formula; space group; system; experimental value; functional; remark; result
SrSb2Sc2O7; #155; -; -; DFT-r2SCAN; -; calculated E_g (direct) 4.198 eV
CuGa3P2S2; #115; -; -; AM05; -; calculated E_g (direct) 0.759 eV
TlBiSe2; #160; -; -; evGW0@r2SCAN; -; calculated E_g (direct) 0.902 eV
CaPbHf2O6; #44; (100) in-plane biaxial strain of +1%; -; MS2; -; calculated E_g (direct) 3.510 eV
CN; #58; (010) in-plane biaxial strain of +2.4%; -; RS-DDH; doubtful: the cell may not be fully relaxed; calculated E_g (direct) 5.618 eV
ordered LiCaP0.5As0.5; #187; -; -; CAM-B3LYP; -; calculated E_g (direct) 5.064 eV
WSSe; #160; (0001) in-plane biaxial strain of +0.5%; WSSe (alloy, P63/mmc): optical gap 1.77 eV (1 layer, micro-photoluminescence peak); r2SCAN+D3(BJ); -; calculated E_g (direct) 1.779 eV
K2SrSnTe4; #121; -; -; HISS+SOC; -; calculated E_g (direct) 1.895 eV
ordered Sc0.5Ga0.5N; #166; uniaxial [11-20] strain of +1.6%; -; r2SCAN+rVV10; -; calculated E_g (direct) 3.220 eV
LiRhSe2; #160; -; -; HSEsol; -; calculated E_g (direct) 1.984 eV
ordered Mg0.2Cd0.2Zn0.6S; #160; -; -; DFT-HSE06; -; calculated E_g (direct) 2.882 eV
ordered MgAs0.5P3.5; #1; +2% biaxial strain parallel to (001), zero out-of-plane strain; -; DFT-HSE06; -; "calculated E_g (direct) 1.344 eV; elastic strain energy 6.579 meV per atom; mean in-plane normal stress in the tension-positive convention 2.511 GPa"
Ga2AlP3; I-4m2; -0.75% biaxial strain in the (001) plane; -; DFT-HSE06; -; calculated E_g (direct) 2.582 eV
GaS; #166; uniaxial [0001] strain of -1%; GaS (3-layer polytype, R-3m): band gap 2.55 eV (film, room-temperature photoluminescence); TPSSh; -; calculated E_g (direct) 2.369 eV
dolomite-type SrMgC2O6; -; (0001) in-plane biaxial strain of -2%; -; DFT-HSE06; -; calculated E_g (direct) 7.354 eV
ordered MgS0.25Se0.5Te0.25; #12; -; -; DFT-HSE06; -; "calculated E_g (direct) 1.824 eV; direction-averaged hole mass m_h (harmonic mean) 0.480 m₀"